[r2SCAN] Cd2SSe (Pmn21) (remark: doubtful): direction-averaged optical dielectric constant = 5.908, polarization-averaged long-wavelength refractive index = 2.431; vs experiment: Cd2SSe (alloy, P63mc): refractive index 2.35 (film, transmission)
[PBEsol] Ba2FeSnO6 (P4/mmm): E_form = -2.13 eV/atom
[HSE06@PBE] rhombohedral Al₂O₃ (R3m), +0.8% uniaxial strain parallel to [0001]: computed lowest direct bandgap = 5.735 eV; vs experiment: unstrained Al2O3 (α, R-3c): band gap 8.7 eV (single crystal)
[PBEsol] CoPtB (Ima2): mean atomic volume = 10.4 Å³/atom
[r2SCAN] NiSc (Pm-3m), +3% biaxial strain in the (001) plane: ⟨v_F⟩ = 6.072 10⁵ m/s, energy relative to the unstrained structure = 12.97 meV per atom, average of the two in-plane principal stresses (tension taken as positive) = 4.636 GPa
[PET-OMat-S (machine-learned potential)] GaAlPSb (P3m1): E_form = -0.26 eV/atom
[LDA] α-Hg₂MoO₄: m_e* = 0.56 m_0
[PET-OMAD-S+D3(BJ) (machine-learned potential)] orthorhombic MgCd₂ZnSe₄ (Amm2): bulk modulus K = 56 GPa
[PBEsol+D3(BJ)] Al3AsP2 (P3m1): E_form = -0.45 eV/atom
[SevenNet-0 (machine-learned potential)] cubic ZnTe, (001) plane strained biaxially by +2.4%: energy relative to the unstrained structure = 4.638 meV per atom, average of the two in-plane principal stresses (tension taken as positive) = 1.035 GPa
[PBEsol] hexagonal TaNbN₂ (P6̄m2), (101̄0) plane strained biaxially by +3.6%: unit-cell parameter c = 5.730 angstrom, crystal density = 11.46 g/cm^3, mean nearest-neighbour (NN) spacing = 2.203 angstrom, shortest bond length from Ta to its first coordination sphere = 2.202 angstrom, d_max from Ta to its first coordination shell = 2.248 angstrom, strain perpendicular to the (101̄0) plane = -2.180 %
[PBEsol] orthorhombic TaNbAsBi (Imm2), P = 7.5 GPa: mean atomic volume = 18.8 Å³/atom
[r2SCAN] hexagonal Ni₂SbBr (P6̄m2) (remark: doubtful: it relaxed to a cell whose proportions differ from the given one's by over 8%): N(E) within ~0.2 eV of E_F = 0.566 states/eV per atom, ⟨v_F⟩ = 3.808 10⁵ m/s
[PBEsol] trigonal In₃GaN₄ (P3m1), at the lattice parameters of In₃ScN₄: lowest zone-centre optic mode frequency (negative when imaginary) = 67.12 cm^-1
[PBEsol] Au3Cu5Sn8 (Pm), +3% uniaxial strain along [001]: mean atomic volume = 20.1 Å³/atom
[PBEsol] orthorhombic TaGe (Cmmm): mean atomic volume = 18.9 Å³/atom
[r2SCAN] monoclinic Ta₂O₅ (Cm): hole effective mass (harmonic mean over directions) = 2.231 m_0
[PBEsol] tetragonal Mn₃Ir₃Sn₂ (P4mm): magnetic moment per atom = 1.05 Bohr magnetons per atom
[PBE] cubic elpasolite Rb₂KVF₆: mean atomic volume = 17.9 Å³/atom; vs experiment: volume 17.36 Å³/atom (diffraction)
[PBE] Co (Fm-3m): bulk modulus K = 212 GPa; vs experiment: bulk modulus 182 GPa (300 K)
[PBE+D3(BJ)] monoclinic WSSe (Pm), (001) plane strained biaxially by -3.6%: cell parameter a = 5.364 angstrom, b-axis lattice constant = 3.100 angstrom, unit-cell parameter c = 12.69 angstrom, crystal density = 9.286 g/cm^3, mean nearest-neighbour (NN) spacing = 2.430 angstrom, shortest bond length from S to its first coordination sphere = 2.383 angstrom
[PBEsol] orthorhombic CuTaS₃ (Pnma), (001) plane strained biaxially by -1.2% (remark: doubtful: the gap is so narrow that the bands may be inverted): m_e* = 0.67 m_0
[PBEsol] monoclinic GePb₅C₅Sn (Cm), (001) plane strained biaxially by +3%: cell parameter a = 6.836 angstrom, b-axis lattice constant = 11.82 angstrom, unit-cell parameter c = 6.543 angstrom, crystal density = 8.610 g/cm^3, mean nearest-neighbour (NN) spacing = 2.308 angstrom, shortest bond length from Ge to its first coordination sphere = 2.587 angstrom
[PET-OMat-S (machine-learned potential)] orthorhombic Ti₂GaAl (Cmmm), (100) plane strained biaxially by +1.5%: mean atomic volume = 16.3 Å³/atom
[GW (G0W0 from LDA)] NaCl-type LiH, +1.6% uniaxial strain parallel to [111]: computed lowest direct bandgap = 4.640 eV
[PBE] rhombohedral CdMnTi₂O₆ (R3̄), R3̄ ordering, 0% unlike pairs (remark: not the ground state): magnetic moment per atom = 0.50 Bohr magnetons per atom
[revTPSS] rhombohedral BiSc₂AlO₆ (R3), at the lattice parameters of BiFe₂AlO₆: hole effective mass (harmonic mean over directions) = 3.334 m_0
[PET-OMat-S (machine-learned potential)] trigonal Zn₃S₂Te (P3m1): bulk modulus K = 56 GPa
[PBE0@PBE] monoclinic La₂YLuO₆ (Pm), -3% uniaxial strain parallel to [001]: computed E_g = 6.64 eV
[LDA (VWN)] Mo2SSe3 (P3m1): computed lowest direct bandgap = 1.206 eV
[LDA] cubic CdZnGa₄O₈ (F4̄3m): mean atomic volume = 10.6 Å³/atom
[HSE06] rhombohedral Al₂NP (R3m), -0.8% uniaxial strain parallel to [11̄00]: computed E_g = 0.21 eV